First-principles data

When a (11-20) film of TiO (film thickness ~8 Å) is calculated with rVV10, the density of states within about 0.2 eV of the Fermi level is 0.765 states/eV per atom.
We ran DFT (LDA) on the (001) face of lautite (CuAsS) (5.4-Å-thick slab) (remark: doubtful: it includes the strain energy of another functional's geometry) and found that its surface energy is 1.17 J/m2.
We ran DFT-PBE on a (11-20) film of HgCdSe2 (thickness ≈ 9 Å, S substituted for the outermost Se) and found that its mean distance to the nearest neighbour is 2.540 Å and its height between the outermost atoms is 6.520 Å.
We ran DFT-PBE on triclinic SnGeSi2O8 (P1, #1) (remark: doubtful: it includes the strain energy of another functional's geometry) and found that its formation energy is -2.05 eV/atom.
We ran DFT-PBEsol on triclinic Na5MgAg2O4 (P1, #1) (dopant pair: middle) and found that its shortest distance between the two Mg atoms is 3.573 Å.
When a Mg_Hf center in AlB2-type HfB2 (12.5% Mg-doped) is calculated with DFT (r2SCAN), the density of states within about 0.4 eV of the Fermi level is 0.120 states/eV per atom.
Measurements on Al0.25Ga0.75N (alloy, amorphous) find an optical gap of 4.1 eV (film, from transmission cutoff near 300 nm, UV-visible transmission). We ran HSE06@PBE on a V_Al (q = 0) center in cubic Ga3AlN4 (P-43m, #215) (supercell of 32 atoms) and found that its calculated widest gap near the Fermi level is 1.469 eV, its calculated gap between filled and empty levels is 0.917 eV, its net spin moment of the cell is 3 μB and its largest spin moment on one atom is 0.228 μB.
We ran DFT-PBEsol on the (010) face of orthorhombic Y2Re2AlSb (Amm2, #38) (4.2-Å-thick slab) and found that its surface energy is 1.67 J/m2.
As measured, SnS (Pnma) has an ionisation energy of 4.71 eV (single crystal, 300 K, XPS). We ran DFT-PBE on the (010) face of orthorhombic SnS (Pnma, #62) (6.0-Å-thick slab) and found that its ionization energy is 4.85 eV.
As measured, Au3Li (Pm-3m) has a volume of 15.68 Å³/atom (diffraction). We ran DFT-PBEsol on cubic Au3Li (Pm-3m, #221) and found that its volume is 15.8 Å³/atom.
We ran DFT-PBEsol on a Sn_Si (q = 0) center (site 2 of 2) in trigonal SnSi2Ge3 (P3m1, #156) (supercell of 24 atoms) and found that its density of states within about 0.4 eV of the Fermi level is 0.091 states/eV per atom.
We ran DFT-PBEsol on a neutral In vacancy in AgCuIn4 (I422) (24-atom cell) and found that its density of states within about 0.4 eV of the Fermi level is 0.411 states/eV per atom.
In the lab, NbNO (P21/c) shows a volume of 10.65 Å³/atom (diffraction). When baddeleyite-type NbNO is calculated with SevenNet-l3i5 (machine-learned potential), the volume is 11.1 Å³/atom.
We ran DFT-PBE on cubic CsKSnCl6 (F-43m, #216) and found that its Poisson's ratio (Hill average) is 0.320, its longitudinal speed of sound in a polycrystal is 2.316 km/s, its transverse speed of sound in a polycrystal is 1.193 km/s and its elastic Debye temperature is 125.4 K.
When the (001) surface of Pd2TeS3 (P21) (18.6 Å film) is calculated with DFT (r2SCAN) (remark: doubtful: it includes the strain energy of another functional's geometry), the surface energy is -0.33 J/m2.
We ran DFT-PBE on cubic Si4GeC3 (P-43m, #215) (remark: doubtful) and found that its density of states within about 0.4 eV of the Fermi level is 0.132 states/eV per atom.
Experiment gives SnO (P4/nmm) an electron affinity of 3.8 eV (printed film about 4 nm thick, UPS). When a sheet of orthorhombic SnO (Pmn21, #31) (4-layer) is calculated with PBE+D3(BJ), the electron affinity is 3.36 eV.
Measurements on PbO (P4/nmm) find a formation enthalpy of -219 kJ/mol (litharge (red), 298.15 K). We ran r2SCAN+rVV10 on tetragonal PbO (P4/nmm, #129) and found that its formation energy is -1.28 eV/atom.
We ran DFT (r2SCAN) on a neutral B interstitial in Ta2VB6 (R-3m) (36-atom cell, from the pure elements) and found that its formation energy is 5.71 eV.
When the (010) face of orthorhombic Nb2AsP (Imm2, #44) (3.4-Å-thick slab) is calculated with rev-vdW-DF2, the ionization energy is 5.08 eV.
When ScGaO3 (C2/m) is calculated with DFT (LDA) (remark: doubtful), the hole mass (harmonic mean over directions) is 1.426 m_e.
When a Li_i (q = 0) center in trigonal Ge5Si3 (P3m1, #156) (Ge-rich case, periodic cell with 32 atoms) is calculated with revPBE (remark: doubtful: it includes the strain energy of another functional's geometry), the formation energy is 0.31 eV.
We ran DFT (LDA) on the (110) surface of zinc-blende BP (F-43m) (9.6 Å film) and found that its surface energy is 2.41 J/m2.
We ran DFT (LDA) on the (0001) face of rhombohedral LiFe6Ge4 (R-3m, #166) (12.8-Å-thick slab) and found that its calculated band gap is 0.00 eV.